indium phosphide (InP), (110) slab, 4.2 Å thick film | PBEsol | E_vac − E_CBM 3.68 eV [expt.: electron affinity 4.4 eV ((110) face, derived from the photoelectric threshold)]
InBPSb(11-20) slab [P3m1], 3.9 Å thick film | PBE+D3 | E_vac − E_CBM 4.04 eV
Bi3SbSe3Te3, sheet | RPBE (remark: doubtful) | E_vac − E_CBM 4.66 eV
Ge4H, sheet, outermost H replaced by Cl | PBE | E_vac − E_CBM 5.60 eV
zinc-blende GaSb [F-43m], (110) surface, 8.6 Å film | LDA | E_vac − E_CBM 4.25 eV [expt.: electron affinity 4.06 eV (single crystal, (110) face, photoelectric threshold minus gap)]
titanium dioxide (TiO2), (100) film, ~9 Å thick | PBEsol | E_vac − E_CBM 5.31 eV
M'-yttrium tantalate(010) slab [P2/c], 10.8 Å thick film | LDA | E_vac − E_CBM 3.80 eV
SnSSe [P3m1], sheet, layer number N = 1 | HSE06 (remark: doubtful) | E_vac − E_CBM 5.16 eV
InGaPAs(010) slab [Cm], 4.1 Å thick film | r2SCAN | E_vac − E_CBM 3.55 eV
Ga2SeS [P-3m1], sheet, 4-layer slab | PBE | E_vac − E_CBM 4.12 eV
Ga2TeSe [R3m], sheet, layer number N = 1 | PBEsol+D3(BJ) (remark: doubtful) | E_vac − E_CBM 3.91 eV
antifluorite lithium selenide(111) slab, 13.7 Å thick film | SCAN | E_vac − E_CBM 1.02 eV